formula; space group; system; functional; result; experiment
barium zinc oxysulfide (BaZnOS); Cmcm; -; r2SCAN+D4; cell volume per atom 19.3 Å³/atom; volume = 19.47 Å³/atom (240 K, diffraction)
AlB2-type chromium diboride; P6/mmm; -; DFT (PBEsol); "unit-cell edge length a 2.939 angstrom; c-axis length 2.997 angstrom"; a = 2.97, c = 3.07 Å (hexagonal)
sillenite-type Bi₁₂TiO₂₀; -; on the r2SCAN structure; r2SCAN0; computed lowest direct bandgap 4.94 eV; -
chalcopyrite AGS; I4̄2d; -; RPBE; "orientation-averaged shear modulus G 20.6 GPa; tensile modulus (isotropic) 54.5 GPa; effective isotropic Poisson ratio 0.323; elastic tensor component C11 71.3 GPa; elastic tensor component C12 41.7 GPa; elastic tensor component C13 42.8 GPa"; shear modulus = 19 GPa, Young's modulus = 52 GPa, Poisson's ratio = 0.37, C11 = 87.9 GPa (chalcopyrite, Brillouin scattering), C12 = 58.4 GPa (tetragonal, single crystal, 298 K), C13 = 59.2 GPa (tetragonal, single crystal, 298 K)